Simulation summary

According to r2SCAN+rVV10, cubic NbK$_{3}$Se$_{4}$ (No. 217) has a ΔH$_{f}$ of -1.29 eV per atom.

Experiment gives OsSe2 (Pa-3) a formation enthalpy of -136 kJ/mol, or -0.4698 eV/atom (powder, 298 K, torsion effusion decomposition pressures). According to GGA-PBE, cubic OsSe$_{2}$ (No. 205) has a ΔH$_{f}$ of -0.17 eV per atom.